Calculations on a Cr-for-Mo substitution in W3Mo (R-3m) (+1% biaxial strain in the (0001) plane (cubic {111}), 12.5% Cr substitution) with DFT-r2SCAN (remark: doubtful) yield a density of electronic states g(E) within roughly 0.4 eV on either side of the Fermi level of 0.490 states/eV per atom. Calculations on the (001) surface plane of PdNiSi2 (P21/m) (17.5 Å slab) with DFT (LDA) (remark: doubtful: the k-mesh, or the interpolation on it, may be too coarse) yield a density of electronic states g(E) within roughly 0.2 eV on either side of the Fermi level of 0.367 states/eV per atom. Calculations on the (11-20) surface of CdSnAs2 (R-3m) (8.0 Å film) with DFT (LDA) yield a density of electronic states g(E) within roughly 0.2 eV on either side of the Fermi level of 0.445 states/eV per atom. With DFT-PBEsol, we obtain for In2VPO8 (Amm2) a bulk elastic modulus of 84 GPa. Calculations on Li4CaPbTa4O14 (Cmmm) with DFT-PBEsol yield a density of 7.192 g/cm3, a mean nearest-neighbour (NN) spacing of 2.031 Å, an a of 5.578 Å, a lattice parameter b of 18.15 Å, a cell length c of 5.577 Å and an average distance from Pb to its 12 nearest neighbors of 2.760 Å. With DFT-PBE, we obtain for CdMg2Zn2O5 (Cm) (remark: doubtful) a directional harmonic mean hole mass ⟨1/mh*⟩⁻¹ of 0.721 mₑ. Calculations on the (11-20) surface plane of InAlPSb (P3m1) (8.5 Å slab) with DFT-PBE yield a specific surface energy of 0.22 J m-2. With DFT-PBE, we obtain for the (010) surface plane of Zr3Ti2VC6 (C2/m) (14.3 Å slab) a density of electronic states g(E) within roughly 0.2 eV on either side of the Fermi level of 0.313 states/eV per atom. With optB86b-vdW, we obtain for HfSTe (P63mc) (remark: doubtful) a density of electronic states g(E) within roughly 0.2 eV on either side of the Fermi level of 0.281 states/eV per atom. With DFT-PBEsol, we obtain for the (11-20) surface of TiTaC2 (R-3m) (7.7 Å film) a work function φ of 4.00 eV. With MACE-MPA-0 (machine-learned potential), we obtain for the (100) surface of AuCuBi (P4/nmm) (10.5 Å film) a specific surface energy of 0.58 J m-2. Calculations on Ge substituting for Sb in Ta3Sb (Pm-3n) (1 in 8) with DFT-PBE yield a density of electronic states g(E) within roughly 0.4 eV on either side of the Fermi level of 0.518 states/eV per atom. Calculations on C substituting for N (next to 1 Ga and 3 In) in InGaN2 (R3m) (1 in 14) with DFT-PBE (remark: doubtful: the moment doesn't fit the electron count, so bands are partly filled on this k-mesh) yield a net spin magnetisation per cell of 0.852 μB and a maximum local spin moment of 0.212 μB. With DFT-PBE, we obtain for an As-for-S substitution (site 1 of 4) in NaLiMn2S4 (Pmm2) (x_As = 12.5%) (remark: not the ground state) an a of 3.520 Å, a lattice parameter b of 5.231 Å, a cell length c of 7.770 Å, an average nearest-neighbor distance at the 2-coordinate dopant site of 2.468 Å and a volume change per atom of 1.490 %. With PW91, we obtain for L10 PdAu a computed electronic band gap of 0.00 eV. With PBE0@PBE, we obtain for the (001) surface plane of γ-tin difluoride (P41212) (8.2 Å slab) a CBM depth below vacuum of 1.48 eV. Calculations on In2Ga2Te2SeS (Cm) with rev-vdW-DF2 yield a ΔH_mix relative to In4Te2SeS (Cm) and Ga4Te2SeS (Cm) of 7.886 meV atom⁻¹. With PW91, we obtain for the (001) surface of SiS2 (Pa-3) (5.7 Å film) (remark: doubtful: the cells may differ in a second way, such as a distortion that only some of them made, so their differences needn't come from the stated change) a CBM depth below vacuum of 5.19 eV. With DFT-PBE, we obtain for the (100) surface plane of ZrVP (Pnma) (9.8 Å slab) a work function φ of 4.56 eV. Calculations on the (001) surface plane of TiMo (P21/m) (5.1 Å slab) with DFT-PBEsol yield a work function φ of 3.49 eV. With PET-MAD-S 1.6 (machine-learned potential), we obtain for half-Heusler TiNiSi a V/N of 14.1 Å³ per atom. Experiment gives TiNiSi (Pnma) a volume of 13.19 Å³/atom (diffraction). Calculations on Ge2STe (Cm) with DFT-PBE yield an a of 7.470 Å, a lattice parameter b of 4.030 Å, a cell length c of 6.892 Å, a density of 5.155 g/cm3, a mean nearest-neighbour (NN) spacing of 2.601 Å and a β (conventional cell) of 108.8 deg. With DFT-PBEsol, we obtain for a P-for-Se substitution in indium(II) selenide (Pnnm) (sublattice concentration 1/16) an a of 4.373 Å, a lattice parameter b of 11.15 Å, a cell length c of 4.077 Å, an average nearest-neighbor distance at the 3-coordinate dopant site of 2.581 Å and a volume change per atom of -2.522 %. Calculations on a Mo-for-W substitution in a sheet of tungsten(IV) telluride (sublattice concentration 1/12) with DFT-PBE yield a CBM depth below vacuum of 3.50 eV. With PET-OMat-S (machine-learned potential), we obtain for Pt3Ni4 (C2/m) (remark: without LO-TO splitting) a highest-frequency Γ mode without LO–TO splitting of 249 cm^-1. Calculations on a Sb-for-Ti substitution in HfTiSe4 (P-3m1) (sublattice concentration 1/4) with MACE-MPA-0 (machine-learned potential) (remark: doubtful: it includes the strain energy of another functional's geometry) yield a substitutional energy of 2.75 eV. Calculations on the (001) surface plane of ruthenia (P42/mnm) (7.8 Å slab) with DFT-PBE yield a specific surface energy of 1.70 J m-2. With DFT-r2SCAN, we obtain for Al3NP2 (Pm) (remark: doubtful) a directional harmonic mean hole mass ⟨1/mh*⟩⁻¹ of 0.417 mₑ. Calculations on the (11-20) surface of wurtzite MgSe (P63mc) (10.5 Å film) with PET-OMat-S (machine-learned potential) yield a specific surface energy of 0.41 J m-2. With DFT-PBE, we obtain for the (010) surface plane of WMoGe2Si2 (Cm) (6.6 Å slab) a work function φ of 4.72 eV. Calculations on Ge4SSeTe2 (Pm) with DFT (LDA) yield a ΔEf of -0.14 eV per atom. Calculations on the (110) surface plane of half-Heusler CePdBi (12.1 Å slab) with PET-OMat-S (machine-learned potential) yield a specific surface energy of 0.73 J m-2.